DFT results

We ran HSE06 on the (010) surface of InAl3P3As (space group Cm) (6.0 Å film) and found that its surface energy is 0.91 J/m2. When Cr substituting for Sc in MgScInS4 (space group Imma) (1 in 4) is calculated with PBEsol, the calculated widest gap near the Fermi level is 0.288 eV and the calculated gap between filled and empty levels is 0.288 eV. We ran r²SCAN on a Pb-for-Ga substitution (PbGa) (next to 4 As) in Ga₅As₄Sb (space group I-4, tetragonal) (1 in every 20 substituted) and found that its lattice constant a is 9.175 Å, its lattice constant c is 5.816 Å, its mean distance from the doped site to its 4 nearest neighbours is 2.752 Å and its change in volume per atom is 2.644 %. When YbVO4 (space group I41/amd) is calculated with HSE06 (remark: doubtful: the run may have ended in a false, metastable or unconverged electronic or spin state), the calculated band gap is 0.00 eV. In experiments on it, the optical gap is 3.79 eV (at an unstated temperature, by optical absorption, on a single crystal). When the (100) surface of SrPtZn (space group P4/nmm) (6.5 Å film) is calculated with PBEsol, the surface energy is 0.91 J/m2. We ran PBEsol on a Si-for-As substitution (SiAs) (site 3 of 3) in Al₇N₂As₅ (space group Cm, monoclinic) (1 in every 10 substituted) (remark: doubtful: it relaxed to a cell whose proportions differ from the given one's by over 8%) and found that its substitution energy is 1.65 eV. When the (11-20) facet of Co₂NiCu (space group P3m1, trigonal) (7.4 Å slab) is calculated with EAM (force field), the surface energy is 2.05 J/m2. We ran rVV10 on AsSCl (space group P3m1, trigonal) and found that its bulk modulus is 33 GPa. When a (100)-oriented slab of Hf₂IrCo₂ (around 10 Å in thickness, indices relative to the ordered structure's axes) is calculated with r²SCAN, the magnetic moment is 0.37 μB/atom. We ran r²SCAN+rVV10 on Ta₃MoIr₈Co₄ (space group Cm, monoclinic) (remark: doubtful: it includes the strain energy of another functional's geometry) and found that its energy of mixing from TaIr2Co and MoIr2Co in the Ama2 structure is -5.561 meV/atom. We ran PBEsol on the (1 1 0) facet of Hf₂ZrIrN (space group Cmcm, orthorhombic) (12.4 Å slab) and found that its density of states within about 0.2 eV of the Fermi level is 0.632 states/eV per atom. When a neutral La vacancy (12-fold site) in La2Zn2In3 (space group P21/m) (28-atom cell) is calculated with HSE06, the density of states within about 0.4 eV of the Fermi level is 0.460 states/eV per atom. We ran HSE06 on a neutral Si-site vacancy (VSi) (site 1 of 3) in Ge₃Si₃N₈ (space group Cc, monoclinic) (supercell size: 28 atoms) and found that its calculated widest gap near the Fermi level is 2.127 eV, its calculated gap between filled and empty levels is 0.000 eV, its net spin moment of the cell is 4 μB and its largest spin moment on one atom is 0.705 μB. We ran LDA on a 2D sheet of Sn₂SSe₃ (space group Cm, monoclinic) (2-layer slab) (remark: doubtful) and found that its electron affinity is 5.49 eV. We ran MS0 on LaCoPO (space group P4/nmm, tetragonal) and found that its magnetic moment is 0.13 μB/atom. Measurements on it find a saturation moment per atom of 0.075 μB (1111-type tetragonal, powder, 5 K, SQUID dc magnetization). When a Zr-for-Hf substitution (Zr_Hf) in Hf₂V₃Fe (space group R-3m, rhombohedral) (1 in every 8 substituted) is calculated with optB88-vdW (remark: doubtful: it includes the strain energy of another functional's geometry), the substitution energy is 0.11 eV. When an In-for-Ag substitution (InAg) (site 1 of 3) in Ba₂Ag₄Ga₃Al (space group C222, orthorhombic) (1 in every 12 substituted) is calculated with HISS (remark: doubtful: the cells may differ in a second way, such as a distortion that only some of them made, so their differences needn't come from the stated change), the density of states within about 0.4 eV of the Fermi level is 0.429 states/eV per atom. We ran MS0 on a neutral La-site vacancy (VLa) in BaLaAgS₃ (space group P2₁/m, monoclinic) (24-atom supercell, referenced to the pure elements) (remark: doubtful: it includes the strain energy of another functional's geometry) and found that its formation energy is 8.30 eV. When a Hg-for-Zn substitution (HgZn) in Cu₆Zn (space group R-3, rhombohedral) (1 in every 4 substituted) is calculated with BEEF-vdW, the density of states within about 0.4 eV of the Fermi level is 0.292 states/eV per atom. We ran HSE06 on the (1 0 0) facet of LaO₂ (space group Immm, orthorhombic) (11.1 Å slab) and found that its ionization potential is 4.39 eV. When a Ge-for-In substitution (GeIn) in In₂SnO₅ (space group Cmcm, orthorhombic) (1 in every 8 substituted) is calculated with HSE06 (remark: doubtful: it includes the strain energy of another functional's geometry), the substitution energy is 1.46 eV. When a (110)-oriented slab of HfTi₂Se (~10 Å thick, indexed on the ordered crystal's axes, outermost Ti replaced by Mo) is calculated with HSE06, the work function is 3.45 eV. We ran r²SCAN on NbVAu (space group Cmmm) and found that its density is 11.70 g/cm³, its mean distance to the nearest neighbour is 2.713 Å, its lattice constant a is 4.166 Å, its lattice constant b is 13.37 Å, its lattice constant c is 3.475 Å and its mean distance from Nb to its 12 nearest neighbours is 2.852 Å. We ran PBEsol on ZrTi₄Co (space group P4/mmm, tetragonal) and found that its volume is 16.1 Å³/atom.